Simulation summary

According to SevenNet-l3i5 (machine-learned potential), Re substituting for Pt in VPt3 [Pm-3m] (1 in 24) has a substitution energy of 0.06 eV.
According to PET-MAD-S 1.6 (machine-learned potential), cubic CsAcCl4 [Fd-3m] has a bulk modulus of 26 GPa.
According to r2SCAN+SOC, tin substituting for bismuth in tetragonal In2AsBi [P-4m2] (1 in 8) has a calculated E_LUMO − E_HOMO of 0.000 eV.
At the SOGGA level, tetragonal SrTiO3 [I4/mcm] shows a calculated largest energy gap near the Fermi level of 1.851 eV and a calculated E_LUMO − E_HOMO of 1.851 eV. In experiments on it, the band gap is 3.26 eV (perovskite, single crystal, 3 K, optical absorption).
At the AM05 level, Pb substituting for Sb in Sr4SbTe3 [Pm-3m] (1 in 4) (remark: doubtful: it includes the strain energy of another functional's geometry) shows a substitution energy of 1.03 eV.
According to DFT (PBEsol), Al substituting for Si (site 3 of 4) in Pt3Ni3Ge2Si4 [Pmm2] (1 in 16) has an a of 3.276 Å, a unit cell dimension b of 3.344 Å, a cell length c of 14.74 Å, a mean dopant–neighbour distance over the 6 closest atoms of 2.508 Å and an atomic volume change ΔΩ/Ω_0 of 0.172 %.
According to DFT (PBEsol), gold substituting for silicon (site 2 of 2) in orthorhombic SiO2 [P212121] (1 in 16) has a substitution energy of 11.59 eV.
At the DFT (PBEsol) level, HfTi3Cr2Ir2 [I4mm] shows a formation energy from the elements of -0.48 eV/atom.
According to HSE06 hybrid DFT, the (001) surface of YNiGe2 [Cmcm] (8.3 Å film) (remark: doubtful: it includes the strain energy of another functional's geometry) has a specific surface energy of 1.11 J/m².
According to BEEF-vdW, neutral antisite iron on the chlorine sublattice (1-fold site) in orthorhombic FeCl4 [Cmmm] (30-atom cell) (remark: doubtful: the moment doesn't fit the electron count, so bands are partly filled on this k-mesh) has a calculated E_LUMO − E_HOMO of 0.000 eV.
At the MACE-MPA-0 (machine-learned potential) level, tetragonal In4Sc2Ag5Pd [I4mm] (remark: doubtful: it relaxed to a cell whose proportions differ from the given one's by over 8%) shows a formation energy from the elements of -0.23 eV/atom.
At the DFT (PBEsol) level, monoclinic Ta2NbTe4 [Pm] shows a formation energy from the elements of -0.39 eV/atom.
At the HSE06 hybrid DFT level, the (100) surface of In3Ga2Sb5 [I-4m2] (4.5 Å film) shows an electron affinity (EA) of 3.79 eV.
According to SOGGA, the (100) face of tetragonal SrCu2Si2 [I4/mmm] (4.1 Å film) has a work function φ of 3.37 eV.
At the BEEF-vdW level, the (100) face of monoclinic Fe2Pd3Ni [C2/m] (7.9 Å film) shows a calculated band-gap energy of 0.00 eV.
At the HISS+SOC level, the (100) surface of perovskite SrHfS3 [Pnma] (10.6 Å film) shows a calculated band-gap energy of 2.93 eV.
At the r2SCAN meta-GGA level, FrCdP [P4/nmm] shows an effective mass of electrons of 0.11 m0.
According to r2SCAN meta-GGA, a neutral palladium vacancy defect (14-fold site) in rhombohedral YPd4Al3 [R-3m] (32-atom cell, from the pure elements) has a formation energy E_f of 1.99 eV.
According to SOGGA, the (10-11) face of rhombohedral Ir3Zn2 [R-3m] (4.7 Å film) has an average DOS within approximately ±0.2 eV of the Fermi level of 1.334 states/eV per atom.
According to MACE-MPA-0 (machine-learned potential), germanium substituting for gallium (site 2 of 6) in monoclinic Ga6AlSb7 [Cm] (1 in 18) has a substitution energy of 0.81 eV.
At the DFT (PBEsol) level, orthorhombic IrIn2O6 [Pnnm] shows a Debye temperature Θ_D from the average sound velocity of 332.3 K.
According to HSE06 hybrid DFT, tetragonal Fe6PdPt [P4/mmm] has a calculated band-gap energy of 0.00 eV.
According to MS-PBEl, the (110) face of cubic Cs2TiF6 [Fm-3m] (12.7 Å film) has an ionization energy of 8.12 eV.
At the DFT-LDA level, neutral antisite iron on the silicon sublattice (next to 1 Fe, 6 Mn and 6 Si) in rhombohedral Mn3FeSi4 [R3] (32-atom cell) shows an average DOS within approximately ±0.4 eV of the Fermi level of 1.026 states/eV per atom, a spin polarisation in the vicinity of the Fermi level of -6.13 %, a total magnetic moment per cell of 9.598 Bohr magnetons and a largest on-site spin moment of 1.774 Bohr magnetons.